Computed values

| Compound | Symmetry | Case | experiment | Functional | Remark | Result |
|---|---|---|---|---|---|---|
| orthorhombic Cu3AsS4 | - | biaxial ε_∥ = +0.5%, (001) plane | Cu3AsS4 (Pmn21): a = 7.399, b = 6.428, c = 6.145 Å (diffraction, on the paper's own axes); unstrained Cu3AsS4 (enargite, Pmn21): density = 4.43 g/cm³ | PBE | - | lattice parameter a 7.521 Å; b-axis lattice constant 6.528 Å; c-axis length 6.185 Å; ρ_calc 4.307 g/cc; avg. NN distance r_NN 2.297 Å; shortest Cu–neighbor distance in the first coordination shell 2.298 Å |
| SnCr5La3O14 | P321 | - | - | PBE+U | - | lattice parameter a 8.160 Å; c-axis length 5.483 Å |
| CoF3 | R-3c | - | a = 5.07, c = 13.3 Å (D0_12) | PBE | doubtful | lattice parameter a 5.023 Å; c-axis length 13.02 Å; avg. NN distance r_NN 1.893 Å; shortest Co–neighbor distance in the first coordination shell 1.893 Å; longest Co bond length in the first coordination shell 1.893 Å |
| Hf2ZrTiO8 | Pmm2 | at 10 GPa | - | PBE | - | lattice parameter a 3.510 Å; b-axis lattice constant 3.511 Å; c-axis length 10.20 Å; ρ_calc 8.244 g/cc; avg. NN distance r_NN 2.023 Å; shortest Ti–neighbor distance in the first coordination shell 1.983 Å |